TaLaCd2N4 in I-4m2 was studied in PBEsol, where its density of states within about 0.2 eV of the Fermi level equals 0.067 states/eV per atom.

CoHfSi in F-43m (cell parameters taken from VCoSi) was studied in PBEsol, where its bulk modulus equals 339 GPa.

In the lab, unstrained NbAs (Weyl semimetal phase, I41md) shows a Debye temperature of 450 K (single crystal, calorimetric, thermal relaxation calorimetry). NbAs in I41md (cell parameters taken from NbP) was studied in PBEsol, where its elastic constant C44 equals 99.75 GPa, its Poisson's ratio (Hill average) equals 0.318, its longitudinal speed of sound in a polycrystal equals 6.848 km/s, its transverse speed of sound in a polycrystal equals 3.540 km/s and its elastic Debye temperature equals 472.8 K.

InCuAg2 in Pmm2 was studied in SevenNet-l3i5 (machine-learned potential), where its lowest optical phonon at the zone centre (negative if imaginary) equals 59.30 cm⁻¹.